Computed values

Compound & Space group & Case & Theory & Remark & Volume [Å3/atom] & experiment \\
\hline
Ca2CuF8 & C2/m & +1% biaxial strain in the (010) plane & DFT-PBEsol & - & 13.1 & - \\
Pd6Te5S & R32 & - & DFT-r2SCAN & - & 20.9 & - \\
TiTaCo5Pt & Pmm2 & - & DFT-PBEsol & - & 11.9 & - \\
Ga3AlNP3 & R3m & - & PET-MAD-S 1.6 (machine-learned potential) & - & 18.0 & - \\
In3Al2As2Sb3 & R3m & - & MACE-MPA-0 (machine-learned potential) & - & 30.9 & - \\
AgAuIn4 & P-6m2 & - & MACE-MPA-0 (machine-learned potential) & - & 23.9 & - \\
SnPb4Se5 & R-3m & - & PET-MAD-S 1.6 (machine-learned potential) & - & 29.2 & - \\
VCoSi & Pnma & +3% biaxial strain in the (010) plane & DFT-PBEsol & - & 11.9 & unstrained VCoSi (Pnma): volume = 12.23 Å³/atom (293 K, diffraction) \\
LuCoGa5 & P4/mmm & - & DFT-PBEsol & - & 16.2 & - \\
BaAl2PbO6 & R-3 & - & DFT (LDA) & - & 14.5 & - \\
Hf2MoSiC4 & P3m1 & - & MACE-MPA-0 (machine-learned potential) & - & 13.8 & - \\
Mo3Co3Cu & R3m & - & SevenNet-0 (machine-learned potential) & - & 13.4 & - \\
PuSi & Pnma & - & SevenNet-0 (machine-learned potential) & - & 22.4 & volume = 21.85 Å³/atom (diffraction) \\
CaPt4In2Sn & R-3m & - & DFT-r2SCAN & doubtful: it relaxed to a cell whose proportions differ from the given one's by over 8% & 19.5 & - \\
Cu6Sn & R-3m & - & DFT-PBEsol & - & 12.8 & - \\
Sc5Bi4Se & I4/mmm & - & DFT-r2SCAN & - & 25.9 & - \\